When BaBiO3 (Pm-3m) is calculated with GGA-PBEsol, the volume is 16.5 Å³ per atom. Experiment gives BaBiO3 (C2/m) a volume of 16.42 Å³/atom (diffraction). We ran r2SCANh on Cu₂GaO₂(BO₃) ludwigite and found that its formation energy is -1.68 eV per atom. We ran vdW-DF3-opt2 on K2N2Cl (C2/m) and found that its theoretical band gap is 0.00 eV. When Rh5 Ru4 (I4/mmm, #139) is calculated with isotropic Eliashberg theory in r2SCAN, the superconducting temperature by isotropic Eliashberg theory is 1.1 K. We ran r²SCAN on Ga7 Ge1 Na2 (P4̄m2, #115) and found that its spin polarisation of the current, negative for the minority spin is 0.00 %, its lowest plasma frequency of any direction is 1.95 eV, its highest plasma frequency of any direction is 5.95 eV, its resistivity times mean free path is 19.5 10⁻¹⁶ Ω m², its resistivity times mean free path, along the best axis is 13.9 10⁻¹⁶ Ω m² and its resistivity times mean free path, along the worst axis is 102.4 10⁻¹⁶ Ω m². We ran r²SCAN on Gd2Cu2As3O (P4/nmm) and found that its theoretical band gap is 0.00 eV. When a (201) slab of C1 Ga2 Ti6 (P4/mmm, #123) is calculated with r²SCAN, the surface energy is 2.10 J/m². When K2NaMoF6 (Fm-3m) is calculated with r2SCAN+U, the formation energy is -3.01 eV per atom.